Simulation summary

Q: What does rev-vdW-DF2 give for rhombohedral AsI3 [R-3] (+0.8% uniaxial strain along [1-100])?
A: The volume per atom is 36.9 Å³/atom.
In the lab, unstrained AsI3 (R-3) shows a volume of 40.19 Å³/atom (diffraction).

Q: What does PET-MAD-S 1.6 (machine-learned potential) give for Ga3Al2Sb5 [R3m] (+1.5% biaxial strain in the (0001) plane)?
A: The strain energy is 4.239 meV/atom and the direction-averaged in-plane stress σ_ip (positive for tension) is 1.549 GPa.

Q: What does LAK give for cubic BAs [F-43m]?
A: The volume per atom is 14.1 Å³/atom.
Experimentally, it has a volume of 13.63 Å³/atom (diffraction).

Task: estimate the r2SCAN meta-GGA result for monoclinic Co3PtGe2Si2 [Pm] (+1% uniaxial strain along [001]).
Answer: longest center-to-vertex distance in the Co coordination polyhedron 2.948 Å and ⟨ε_⊥⟩ -0.318 %

Q: What does SCAN give for Al2PSb [P-4m2]?
A: The volume per atom is 24.5 Å³/atom.

Q: What does optB88-vdW give for hexagonal WSe2 [P63/mmc] (on the lattice of WS2)?
A: The electron effective mass m* is 0.37 m0.

Q: What does PBE+D3(BJ) give for hexagonal NbWS2Te2 [P-6m2]?
A: The volume per atom is 20.8 Å³/atom.

Task: estimate the DFT (PBE) result for monoclinic NiPd2PtSi4 [Pm].
Answer: volume per atom 14.4 Å³/atom

Task: estimate the r2SCAN meta-GGA result for orthorhombic Mo3WN2 [Imm2].
Answer: volume per atom 12.1 Å³/atom

Task: estimate the PBEsol+D3(BJ) result for hexagonal CuSe [P63/mmc].
Answer: average DOS within approximately ±0.2 eV of the Fermi level 0.589 states/eV per atom and Fermi velocity averaged over the Fermi surface 5.768 10⁵ m/s

Q: What does DFT (PBEsol) give for orthorhombic CoFe7 [Cmmm]?
A: The unit-cell edge length a is 5.590 Å, the lattice parameter b is 7.916 Å, the unit-cell parameter c is 3.956 Å, the density is 8.534 g/cm³ and the mean nearest-neighbour distance is 2.420 Å.

Q: What does GFN1-xTB (tight binding) give for monoclinic SnSi4Ge5 [Cm] (+1.2% biaxial strain in the (010) plane)?
A: The strain energy is 2.932 meV/atom and the direction-averaged in-plane stress σ_ip (positive for tension) is 1.623 GPa.

Task: estimate the PBE+D3(BJ) result for monoclinic SbGaSe2Te [Pm] (+3% uniaxial strain along [100]).
Answer: volume per atom 25.7 Å³/atom

Q: What does DFT (PBE) give for tetragonal Ni2Fe [I4/mmm]?
A: The computed energy band gap is 0.00 eV.

Task: estimate the r2SCAN meta-GGA result for rhombohedral FeY2NaO6 [R-3].
Answer: total magnetic moment per atom 0.30 Bohr magnetons per atom

Task: estimate the MEAM (force field) result for orthorhombic Pt2Mo [Immm] (+2.4% biaxial strain in the (001) plane).
Answer: strain energy 21.34 meV/atom and direction-averaged in-plane stress σ_ip (positive for tension) 9.310 GPa

Task: estimate the PET-OMat-S (machine-learned potential) result for In5ScN6 [P31m].
Answer: B_0 121 GPa

Q: What does RPBE give for cubic Laves phase Zn2Hf?
A: The B_0 is 104 GPa.

Task: estimate the revPBE+D3(BJ) result for Ga2NSb [P3m1] (on the lattice of Ga2NAs).
Answer: computed energy band gap 0.00 eV

Q: What does r2SCAN meta-GGA give for rhombohedral MnTlCs2F6 [R-3m]?
A: The computed band gap on the k-point mesh, which may exceed the true gap (0 if below 0.1 eV) is 0.00 eV.

Task: estimate the DFT-LDA result for rhombohedral HgSnAsBi [R3m] (on the lattice of HgGeAsBi).
Answer: computed energy band gap 0.00 eV

Q: What does PET-OMat-S (machine-learned potential) give for orthorhombic MnCo2Fe3 [Cmmm] (remark: without LO-TO splitting)?
A: The highest phonon wavenumber at q = 0 (without LO–TO splitting) is 302 1/cm.

Task: estimate the DFT-LDA result for a 2D form of VTe2 (remark: doubtful).
Answer: total magnetic moment per atom 0.00 Bohr magnetons per atom

Q: What does DFT (PBE) give for rhombohedral NbTaLi2O6 [R-3] (+2% biaxial strain in the (0001) plane)?
A: The volume per atom is 11.1 Å³/atom.

Q: What does MACE-MPA-0+D3(BJ) (machine-learned potential) give for tetragonal BaFCl [P4/nmm]?
A: The volume per atom is 23.6 Å³/atom.
Experiment gives it a volume of 23.56 Å³/atom (diffraction).

Task: estimate the PBE+D3(BJ) result for tetragonal Na6O2ClI [P4/mmm].
Answer: computed energy band gap 2.00 eV

Task: estimate the AM05 result for cubic AlGa3N4 [P-43m] (-2% biaxial strain in the (001) plane).
Answer: computed lowest direct bandgap 2.429 eV
Measurements on AlGa3N4 (alloy, P63mc) find a band gap of 3.95 eV (film, 106 nm, 300 K, spectroscopic ellipsometry).

Q: What does r2SCAN+D3(BJ) give for In5Ga3Te8 [P3m1]?
A: The density is 5.542 g/cm³, the mean nearest-neighbour distance is 2.716 Å, the unit-cell edge length a is 4.220 Å, the unit-cell parameter c is 35.05 Å and the mean Te-site bond distance (CN = 3) is 2.783 Å.

Q: What does SCAN give for monoclinic In4SiO8 [C2/m] (at 3 GPa)?
A: The computed energy band gap is 1.76 eV.

Q: What does r2SCAN meta-GGA give for Cs3BrI2 [I4/mmm]?
A: The electron effective mass m* is 0.38 m0.

Q: What does r2SCAN meta-GGA give for Cd2HgF6 [P-3m1] (+3% biaxial strain in the (0001) plane, other dimensions held)?
A: The hole conductivity effective mass (directional harmonic mean) is 6.801 m0 and the direction-averaged in-plane stress σ_ip (positive for tension) is 5.911 GPa.

Task: estimate the Tersoff (force field) result for trigonal SiGe [P3m1].
Answer: B_0 86 GPa